compound & symmetry & system & theory & remark & result & measured \\
\hline
MgZn$_{5}$S$_{6}$ & P3m1 & in the unit cell of CdZn$_{5}$S$_{6}$ & DFT (PBEsol) & - & average distance from each atom to its closest neighbor 2.339 Å; average Mg-site bond length (4 nearest neighbors) 2.416 Å & - \\
cubic spinel ZnIn$_{2}$O$_{4}$ & - & +2% strain along the [111] axis, no transverse cell relaxation & DFT-LDA & doubtful & hole effective mass (harmonic mean over directions) 1.568 m₀ & - \\
SnGe$_{13}$ & Cm & under biaxial strain of -3% in the (010) plane & DFT (PBE) & - & lattice parameter a 17.40 Å; unit cell dimension b 4.201 Å; unit-cell edge length c 9.789 Å; density 5.318 g/cm³; average distance from each atom to its closest neighbor 2.459 Å; shortest Sn–neighbor distance in the first coordination shell 2.597 Å & - \\
Ca$_{2}$Co$_{2}$Ga & C2/c & - & DFT (PBE) & - & lattice parameter a 9.213 Å; unit cell dimension b 5.678 Å; unit-cell edge length c 7.593 Å; ∠(a, c) of the conventional cell 101.8 ° & - \\
AgAu$_{2}$ & Immm & (001)-plane biaxial strain: -4.5%, cell clamped out of plane & revPBE & - & calculated VBM–CBM gap 0.00 eV & - \\
L12 Pd$_{3}$Fe & - & - & DFT (PBEsol) & - & lattice parameter a 3.825 Å; density 11.13 g/cm³; average distance from each atom to its closest neighbor 2.705 Å; shortest Pd–neighbor distance in the first coordination shell 2.705 Å; longest Pd bond length in the first coordination shell 2.705 Å & a = 3.849 Å \\
ZrTa2NbN4 & Cmmm & at 4.5 GPa & DFT (PBEsol) & - & density of states N(E) averaged over approximately E$_{F}$ ± 0.2 eV 0.379 states/eV per atom & - \\
In$_{2}$SeS & R3m & - & DFT-LDA & - & softest optical mode frequency at q = 0 (negative if unstable) 43.61 1/cm & - \\